Compound  Space group  System  expt.  Theory  Remark  Result
Ba3ZrSn2O9  P-3m1  -  -  PET-MAD-S 1.6 (machine-learned potential)  -  bulk modulus 155 GPa
ZrSc4Mg  P4/mmm  -  -  DFT-r2SCAN  -  density of states within about 0.2 eV of the Fermi level 1.389 states/eV per atom; Drude plasma energy (mean over directions) 3.124 eV; Drude plasma energy (in the basal plane) 3.500 eV; Drude plasma energy (along c) 2.185 eV; resistivity times mean free path, ρλ (mean over directions) 13.98 10⁻¹⁶ Ω m²; resistivity times mean free path, ρλ (in the basal plane) 11.32 10⁻¹⁶ Ω m²
AlYO2S  P4mm  -  -  DFT-PBEsol  -  electron effective mass 0.45 electron masses
In2CO  R-3m  -  -  DFT-HSE06  -  volume 14.6 Å³ per atom
Cu7Ru  Fm-3m  -  -  DFT-HSE06  -  theoretical band gap 0.00 eV
BiTl2OF5  I4mm  -  -  SevenNet-0 (machine-learned potential)  -  formation energy -1.67 eV per atom
In2Pd3Sc2  R-3m  -  -  MACE-MPA-0 (machine-learned potential)  -  volume 19.4 Å³ per atom
Sr2CaPbTe4  P2/m  -  -  RS-DDH  -  theoretical band gap 2.91 eV
Bi4Al3In  P3m1  -  -  DFT-PBEsol  without LO-TO splitting  highest zone-center phonon 284 cm⁻¹
TiN  F-43m  -  -  DFT-PBEsol  without LO-TO splitting  highest zone-center phonon 568 cm⁻¹
Mg4CuIr  P4/mmm  -  -  DFT-HSE06  -  formation energy -0.06 eV per atom
In2MgSe4  R-3m  -  -  rVV10  without LO-TO splitting  highest zone-center phonon 250 cm⁻¹
MgCa3O  Pm-3m  using the Ba3MgO cell parameters  -  DFT-r2SCAN  -  density of states within about 0.2 eV of the Fermi level 0.516 states/eV per atom; Drude plasma energy (mean over directions) 3.759 eV; resistivity times mean free path, ρλ (mean over directions) 21.60 10⁻¹⁶ Ω m²
Mg2CaS3  P-3m1  -  -  DFT-PBEsol  -  elastic Debye temperature 517.0 K
GaAl2Zn6V3  C2/m  -0.75% isotropic strain within the (001) plane  -  DFT-PBEsol  -  lowest optical phonon at the zone centre (negative if imaginary) 122.2 cm⁻¹
Pd2HfSi  P6_3/mmc  -  -  GAM  -  density of states within about 0.2 eV of the Fermi level 0.624 states/eV per atom
MnFe2Ni  P4/mmm  at 2.5 GPa  -  DFT-HSE06  -  lowest optical phonon at the zone centre (negative if imaginary) 173.2 cm⁻¹
C15 Cr2Hf  -  -  -  DFT-PBEsol  -  volume 14.3 Å³ per atom
ScYO4  Cm  external pressure of 9 GPa  -  vdW-DF-C09  -  theoretical smallest direct gap 3.594 eV
Al2GaScN4  R3m  +1.5% isotropic strain within the (0001) plane  -  PET-OMAD-S+D3(BJ) (machine-learned potential)  -  energy relative to the unstrained cell 5.930 meV/atom; mean in-plane stress, positive in tension 5.455 GPa
stannite-type SnCdCu2Se4  -  -  -  DFT (LDA)  -  formation energy -0.33 eV per atom
Mo2LaSi2C  P4/mmm  -  -  r2SCAN+SOC  -  formation energy -0.53 eV per atom
AlCuRu2  Pmmm  -  -  DFT (LDA)  -  volume 12.6 Å³ per atom
GaTi5  Cmmm  +2% axial strain in the [001] direction  -  DFT-r2SCAN  without LO-TO splitting  highest zone-center phonon 262 cm⁻¹
RuO4  C2/c  -  -  HSE06+D3  -  volume 16.4 Å³ per atom
MgRh2ZnGa2  P-3m1  -  -  DFT-HSE06  -  volume 14.4 Å³ per atom
Hg4S3Se  Cm  -  -  DFT-r2SCAN  -  volume 26.9 Å³ per atom
GaInMg4As2N8  Pm  -  -  DD-RSH-CAM  -  theoretical smallest direct gap 3.993 eV
Cd3MgTe4  P3m1  -  -  GLLB-SC  -  theoretical band gap 1.82 eV
Au2AgZn  Cmmm  -  -  SCAN+rVV10  -  density of states within about 0.2 eV of the Fermi level 0.279 states/eV per atom; mean Fermi velocity 9.841 10⁵ m/s
AlCuCOCl4  P-1  +0.5% axial strain in the [100] direction  unstrained AlCuCOCl4 (P-1): volume = 24.41 Å³/atom (298 K, diffraction)  rVV10  -  volume 23.0 Å³ per atom
wurtz-stannite CdAg2SiS4  -  +1.2% isotropic strain within the (010) plane  -  DFT-PBEsol  -  volume 21.7 Å³ per atom